hybrid DFT (HSE06) run on CdZnIn4Se4S4 in Pm finished: computed least direct gap = 1.66 eV
hybrid DFT (HSE06) run on Mo3Ce2O12 in No. 113 finished: computed least direct gap = 2.70 eV, computed band gap with spin-orbit coupling = 2.66 eV
hybrid DFT (HSE06) run on Al3SbTe3 in No. 20 finished: computed least direct gap = 1.89 eV
r²SCAN+rVV10 run on Be3CdPo4 in I-42m finished: computed least direct gap = 1.41 eV
hybrid DFT (HSE06) run on Zn3CdSrSe5 in No. 198 finished: computed least direct gap = 2.23 eV
hybrid DFT (HSE06) run on Ba2O(N3)F in C2/c finished: computed least direct gap = 5.12 eV
hybrid DFT (HSE06) run on AlBe4C2N in No. 156 finished: computed least direct gap = 4.11 eV
hybrid DFT (HSE06) run on Pb2CaO2Br2 in No. 62 finished: computed least direct gap = 3.47 eV
hybrid DFT (HSE06) run on Ga7Te8Cl5 in No. 1 finished: computed least direct gap = 1.38 eV, computed band gap with spin-orbit coupling = 1.27 eV
hybrid DFT (HSE06) run on PbVO3 in P4mm finished: computed least direct gap = 3.42 eV, density = 7.22 g/cm³, energy above competing phases = 7 meV/atom
hybrid DFT (HSE06) run on Bi3Sb3F22 in No. 1 finished: computed least direct gap = 5.49 eV, density = 4.71 g/cm³
hybrid DFT (HSE06) run on Sr3Rb2Cl8 in No. 12 finished: computed least direct gap = 6.65 eV
hybrid DFT (HSE06) run on lead monoxide (PbO) in No. 129 finished: computed least direct gap = 2.81 eV, computed band gap with spin-orbit coupling = 2.55 eV, density = 8.30 g/cm³, energy above competing phases = -172 meV/atom; vs experimental value: smallest direct gap 2.84 eV (300 K, optical absorption), band gap 1.94 eV (300 K, optical absorption), density 9.43 g/cm³ (tetragonal, after shock compression)
hybrid DFT (HSE06) run on AlSc3O6 in No. 146 finished: computed least direct gap = 6.37 eV
hybrid DFT (HSE06) run on Cd2PCl in Pna21 finished: computed least direct gap = 2.09 eV, computed band gap with spin-orbit coupling = 2.06 eV
r²SCAN+U run on α-sodium ferrite finished: computed least direct gap = 2.07 eV